First-principles data

LaPdGe2Si [I4mm] by DFT-PBEsol => volume per atom 19.1 Å3/atom
anti-ThCr2Si2-type BiLa2O2 by vdW-DF-C09 => volume per atom 23.0 Å3/atom
Al4InIr5 [P4/mmm] by DFT-PBEsol => volume per atom 14.0 Å3/atom
In3PAs2 [I4/mmm] by DFT-PBEsol => volume per atom 21.9 Å3/atom
AgFrF5 [C2/m] by r2SCAN+D3(BJ) => volume per atom 18.2 Å3/atom
tetragonal platinum(II) sulfide, external pressure of 6 GPa by DFT-PBEsol => volume per atom 17.6 Å3/atom [experimental value: PtS (P42/mmc) at ambient pressure: volume 18.36 Å³/atom (diffraction)]
ScY3O [Pm-3m] by SG4 => volume per atom 22.3 Å3/atom
tungsten pentafluoride (WF5) [C2/c] by r2SCAN+rVV10 => volume per atom 13.2 Å3/atom
γ''-Ni3Nb by DFT-r2SCAN => volume per atom 12.1 Å3/atom [experimental value: volume 12.14 Å³/atom (diffraction)]
ScInGaN3 [P3m1], at 12 GPa by DFT-r2SCAN => volume per atom 10.6 Å3/atom
CdMg3Ge8 [R-3m] by vdW-DF2 => volume per atom 24.5 Å3/atom
ZnRh2Ge [P4/mmm] by DFT-r2SCAN => volume per atom 13.6 Å3/atom
InLi2 [Cmcm] by HSE12 => volume per atom 18.5 Å3/atom
VTiO3 [R3c] by DFT-HSE06 (remark: not the ground state) => volume per atom 10.4 Å3/atom
La2RbCsO4 [P-6m2] by MS-PBEl => volume per atom 20.9 Å3/atom
TiRu2RhAl2 [Cmmm] by PET-OMat-S (machine-learned potential) => volume per atom 13.9 Å3/atom
Ga5Sb3Se3 [Pmm2] by DFT (LDA) => volume per atom 26.9 Å3/atom
Ba6MgZnSe8 [R32] by r2SCAN+rVV10 => volume per atom 32.5 Å3/atom
t-hafnium oxide by PET-OMat-S+D3(BJ) (machine-learned potential) => volume per atom 11.0 Å3/atom [experimental value: HfO2 (P21/c): volume 11.53 Å³/atom (diffraction)]
BaS2O6 [R3] by DFT (LDA) => volume per atom 16.5 Å3/atom
Al2B4As3PSb2 [Cm] by DFT-r2SCAN => volume per atom 17.9 Å3/atom
ZnBeSe2 [P-4m2], uniaxial strain ∥ [001]: -2% by DFT-r2SCAN => volume per atom 19.8 Å3/atom
SrIrO6I [P312] by DFT-HSE06 => volume per atom 14.1 Å3/atom
Al3CoTa2 [R-3m] by SevenNet-l3i5 (machine-learned potential) => volume per atom 14.7 Å3/atom